## ThAgPO (P4/nmm), (100) surface, 5.9 Å film
MACE-MPA-0 (machine-learned potential) results
surface energy: 1.34 J/m2

## TaIrSi₂ (Pmn2₁), (100) face, film thickness 6.2 Å
GGA-PBE results
calculated band gap: 0.00 eV

## ordered Ge₀.₆Si₀.₄ (Cm)
GGA-PBEsol results
lattice constant a: 6.838 Å
lattice constant b: 3.950 Å
lattice constant c: 16.25 Å

## CoPdNi2 (C2/m), (010) surface, 3.9 Å film
GGA-PBE results
net moment: 0.96 μB/atom

## Al₂B₄PN₅ (C222)
r2SCAN+rVV10 results
remark: doubtful: it includes the strain energy of another functional's geometry
energy of mixing from AlB2N3 and AlB2P3 in the I-4m2 structure: 166.0 meV/atom

## ScInN2 (P3m1), (11-20) surface, 5.3 Å film
GGA-PBEsol results
electron affinity: 3.54 eV

## WGeSi, (100) thin film, about 8 Å thick, with vanadium in place of the outermost germanium
GGA-PBE results
net moment: 0.15 μB/atom

## LaIn₂N₃ (P3̄m1), neutral La vacancy, supercell size: 24 atoms, reference: pure elements
PET-OMat-S (machine-learned potential) results
defect formation energy: 6.38 eV

## WMoO₂S₂ (P6̄m2), substitutional Al on the Mo site, at a (0001) biaxial strain of -1% (ordered structure's axes), site fraction 1/4
GGA-PBEsol results
remark: doubtful: it includes the strain energy of another functional's geometry
substitution energy: 1.24 eV

## Cd2HgS2Se (Cm), (010) surface, 6.2 Å film
DFT-LDA results
surface energy: 0.46 J/m2

## SnSi3S8 (C2)
PET-OMAD-S (machine-learned potential) results
bulk modulus: 19 GPa

## MnBiSbTe₄, freestanding sheet
DFT-LDA results
ionization energy: 4.66 eV

## Ta₂NbP₃ (Amm2), (010) face, film thickness 4.9 Å
GGA-PBEsol results
remark: doubtful: the cell's symmetry or starting geometry may have kept it from a lower structure
surface energy: 2.61 J/m2

## InAlCTe (R3m), (11-20) surface, 7.1 Å film
GGA-PBEsol results
calculated band gap: 0.43 eV

## polar orthorhombic HfO₂ (Pca2₁), (100) face, film thickness 10.4 Å
r²SCAN results
remark: doubtful: a label or description may not fit the structure that was computed
calculated band gap: 4.64 eV
experiment: HfO2 (phase not stated): band gap = 6.0 eV (gate oxide)

## Sc₅InN₆ (P2/m), neutral N vacancy (site 4 of 4), simulation box of 24 atoms
GGA-PBE results
mean outward shift of the defect site's first shell of neighbours: 0.070 Å
largest shift of a host atom: 0.078 Å

## ordered In₀.₅Ga₀.₅N (R3m), (112̄0) face, film thickness 5.1 Å
GGA-PBE results
surface energy: 1.34 J/m2

## α-Zr (P6₃/mmc), neutral vacancy, simulation box of 36 atoms
LAK results
density of states within about 0.4 eV of the Fermi level: 0.877 states/eV per atom

## GeSiS3O (P1)
r²SCAN results
remark: doubtful
mean electron mass: 0.97 m_e

## AlBN₂ (Cm)
PBE+D3(BJ) results
volume: 8.1 Å³/atom

## CsI₃ (Pnma), substitutional S on the I site (4-fold site), substituted fraction x = 1/24
r²SCAN results
calculated widest gap near the Fermi level: 1.108 eV
calculated gap between filled and empty levels: 0.667 eV
experiment: undoped CsI3 (Pnma): band gap = 1.79 eV (single crystal)

## GeSiCSn (P3m1)
GGA-PBEsol results
density of states within about 0.4 eV of the Fermi level: 0.094 states/eV per atom

## Mg₂Sn₂As₃ (R3m)
GGA-PBE results
lattice constant a: 4.055 Å
lattice constant c: 35.37 Å
density: 5.051 g/cm³
mean distance to the nearest neighbour: 2.746 Å
shortest distance between two atoms: 2.646 Å

## SrCaSbI (P4/mmm)
r2SCAN+D3(BJ) results
elastic constant C44: 14.66 GPa
Poisson's ratio (Hill average): 0.233

## ordered Ge₀.₅Si₀.₅O₂ (Pc), (010) face, film thickness 15.3 Å
PBE+D3 results
ionization energy: 6.79 eV

## ZrTi2N3 (I4/mmm), (110) surface, 4.4 Å film
GGA-PBEsol results
surface energy: 1.52 J/m2

## orthorhombic CoTe2 (Pnnm), (010) surface, 9.4 Å film
GGA-PBEsol results
density of states within about 0.2 eV of the Fermi level: 0.767 states/eV per atom
spin polarisation near the Fermi level: -4.54 %

## BaGeO₃ (P2₁2₁2₁)
r²SCAN results
lattice constant a: 4.618 Å
lattice constant b: 5.739 Å
lattice constant c: 12.88 Å
density: 5.019 g/cm³
mean distance to the nearest neighbour: 1.926 Å
shortest distance between two atoms: 1.725 Å
experiment: BaGeO3 (hexagonal): density = 4.73 g/cm³

## δ-SnAu (P6₃/mmc)
GGA-PBE results
volume: 23.8 Å³/atom
experiment: volume = 22.35 Å³/atom (diffraction)

## WC-type MoP, (112̄0) face, film thickness 9.6 Å
optB88-vdW results
work function: 4.75 eV

## Ga4AlSb5 (R3m)
PBEsol+D3 results
remark: doubtful: it includes the strain energy of another functional's geometry
energy of formation: -0.11 eV/atom

## Ca2VN3 (C2/c)
GGA-PBEsol results
shortest distance between two atoms: 1.740 Å